1. kagome LuMn$_{6}$Sn$_{6}$: r²SCAN density of electronic states g(E) within roughly 0.4 eV on either side of the Fermi level 0.675 states/eV per atom, spin polarization near the Fermi level -33.51 %, maximum atom-resolved spin moment 3.182 μB [measured: ordered moment 2.14 μB (for Mn, 2 K, neutron diffraction)]
2. Sn$_{3}$SiGe$_{5}$C$_{9}$ (P31m, no. 157), under biaxial strain of +1% in the (0001) plane: GGA-PBEsol out-of-plane strain normal to (0001) -0.295 %
3. nickel sulphide (P6$_{3}$/mmc, no. 194), with the lattice vectors of NiSe: LDA density of electronic states g(E) within roughly 0.2 eV on either side of the Fermi level 0.846 states/eV per atom, average electron speed at the Fermi level 3.403 10⁵ m/s, maximum atom-resolved spin moment 0.000 μB [measured: unstrained NiS (P63/mmc): ordered moment 1.66 μB (for Ni, 4.2 K, neutron powder diffraction)]
4. SiGe (P3m1), +3% biaxial strain in the (0001) plane: GGA-PBEsol volume 22.5 Å3/atom
5. ScGe$_{2}$SbSe$_{5}$ (P3m1, no. 156): GLLB-SC (remark: doubtful) electron effective mass m* 0.59 mₑ
6. In$_{5}$AlP$_{6}$ (indium aluminum phosphide) (Cm, no. 8), under uniaxial strain of -2% in the [001] direction: GGA-PBEsol distance from P to its farthest first-shell neighbor 2.554 Å, mean transverse strain ε$_{trans}$ 0.559 %
7. ScInO$_{3}$ (scandium indium oxide) (R32, no. 155): MACE-MPA-0 (machine-learned potential) isotropic shear modulus μ (Hill approximation) 68.54 GPa, modulus of elasticity (Hill average) 179.9 GPa, elastic tensor component C$_{11}$ 270.1 GPa, elastic tensor component C$_{12}$ 133.6 GPa, elastic tensor component C$_{13}$ 104.8 GPa, elastic tensor component C$_{33}$ 226.3 GPa
8. rock-salt TiC (Fm-3m), +1% biaxial strain in the (111) plane: MEAM (force field) lowest Γ-point phonon frequency excluding acoustic modes (imaginary reported as negative) 690.1 cm⁻¹
9. Ta2AlCN2 (Pm): r²SCAN average Al-site bond length (6 nearest neighbors) 2.151 Å
10. nickel monogermanide (Pnma, no. 62), with the lattice vectors of RhGe: r²SCAN density of electronic states g(E) within roughly 0.4 eV on either side of the Fermi level 0.391 states/eV per atom
11. In$_{4}$Te$_{2}$SeS (P3m1, no. 156): SCAN (remark: doubtful: the gap is so narrow that the bands may be inverted) m$_{h}$* (harmonic average over directions) 0.180 mₑ
12. W$_{2}$MoVS$_{8}$ (tungsten molybdenum vanadium sulfide) (Pmm2, no. 25), under biaxial strain of -3% in the (010) plane: PBE+rVV10L density of electronic states g(E) within roughly 0.4 eV on either side of the Fermi level 0.251 states/eV per atom
13. CsCu$_{2}$Cl$_{3}$ (cesium copper chloride) (Cmcm, no. 63), under biaxial strain of +0.8% in the (001) plane: r²SCAN volume 26.5 Å3/atom [measured: unstrained CsCu2Cl3 (Cmcm): volume 26.35 Å³/atom (diffraction)]
14. ordered In$_{0.5}$Al$_{1.5}$O$_{3}$ (R$\bar{3}$, no. 148): MACE-MPA-0 (machine-learned potential) compression modulus 206 GPa
15. CsAsCl4 (Cmmm): r²SCAN crystal density 2.770 g cm⁻³, average nearest-neighbor distance ⟨d$_{NN}$⟩ 2.634 Å, a 10.32 Å, b-axis length 10.40 Å, c-axis lattice parameter 3.904 Å, average distance from the Cl site to its first coordination shell 2.530 Å
16. LiCa$_{2}$Tl intermetallic (Fm$\bar{3}$m, no. 225): GGA-PBE density of electronic states g(E) within roughly 0.2 eV on either side of the Fermi level 0.519 states/eV per atom, average electron speed at the Fermi level 3.510 10⁵ m/s
17. ordered Sc$_{0.75}$In$_{0.25}$N (C2/m, no. 12), C2/m-type order, 46% pairs of dissimilar atoms: PBEsol0 calculated electronic band gap 2.40 eV
18. Sr4Bi3 (I-43d), +2.4% uniaxial strain along [111]: LAK strain energy per atom 1.575 meV/atom, σ (uniaxial, tension positive) 0.653 GPa
19. In6P4SbAs (Cm): GFN1-xTB (tight binding) (remark: without LO-TO splitting) maximum zone-center phonon frequency (no LO-TO splitting) 339 cm⁻¹
20. Hg$_{6}$S$_{3}$SeTe$_{2}$ (P3m1, no. 156), with the lattice vectors of Cd$_{6}$S$_{3}$SeTe$_{2}$: LDA calculated electronic band gap 0.00 eV
21. YCoGa$_{5}$ intermetallic (P4/mmm, no. 123), under 6 GPa: PET-MAD-S 1.6 (machine-learned potential) (remark: without LO-TO splitting) maximum zone-center phonon frequency (no LO-TO splitting) 282 cm⁻¹
22. HfTaNbN$_{3}$ (hafnium tantalum niobium nitride) (Cm, no. 8): GGA-PBE formation enthalpy -1.30 eV per atom
23. ZrSi$_{2}$N$_{4}$ (Cc, no. 9): GFN1-xTB (tight binding) volume 11.7 Å3/atom
24. delta-GaSe (P63mc), -0.5% uniaxial strain along [11-20]: LDA m$_{h}$* (harmonic average over directions) 0.213 mₑ [measured: GaSe (P63mc): hole mass 2.16 m_e (film, 1 layer, in the basal plane, room-temperature ARPES)]
25. trigonal tellurium (P3$_{1}$21, no. 152), uniaxial ε_[1$\bar{1}$00] = +2.4%, ε$_{⊥}$ = 0: GGA-PBE lowest Γ-point phonon frequency excluding acoustic modes (imaginary reported as negative) 79.63 cm⁻¹
26. GeGa$_{2}$Te$_{4}$ (R3m, no. 160): LDA volume 25.8 Å3/atom
27. Mn$_{3}$CuZn$_{4}$ intermetallic (Im$\bar{3}$m, no. 229): SevenNet-0 (machine-learned potential) formation enthalpy 0.07 eV per atom
28. MgCd (P3m1), +4.5% biaxial strain in the (0001) plane: PBE+SOC (remark: doubtful: the k-mesh, or the interpolation on it, may be too coarse) density of electronic states g(E) within roughly 0.2 eV on either side of the Fermi level 0.400 states/eV per atom
29. molybdenum dioxydibromide, two-dimensional (2D) nanosheet, +0.5% in-plane biaxial strain: GGA-PBE strain energy per atom 0.150 meV/atom, mean in-plane 2D stress (positive = tensile) 0.263 N/m
30. Gd$_{3}$Rh$_{2}$Ga$_{2}$ intermetallic (Pbcm, no. 57): PBE+U volume 21.8 Å3/atom
31. strontium titanium trioxide (P6$_{3}$/mmc, no. 194), under biaxial strain of +2.4% in the (0001) plane: PET-OMAD-S (machine-learned potential) volume 12.6 Å3/atom [measured: unstrained SrTiO3 (Pm-3m): volume 11.85 Å³/atom (diffraction)]
32. MoAsF (R3m, no. 160), under uniaxial strain of +1.5% in the [1$\bar{1}$00] direction: GW (G0W0@PBE) calculated lowest direct band-gap energy E$_{dir}$ 1.838 eV